NaCHN4·H2O (Pmma): theory against experiment

Volume. Measurements give 10.64 Å³/atom (diffraction). Calculations give 10.03 Å³/atom with r²SCAN+rVV10, 9.94 Å³/atom with r²SCAN+D3(BJ), 10.09 Å³/atom with PET-MAD-S 1.6+D3(BJ) (machine-learned potential), 10.27 Å³/atom with rev-vdW-DF2 and 10.23 Å³/atom with HSE06+D3.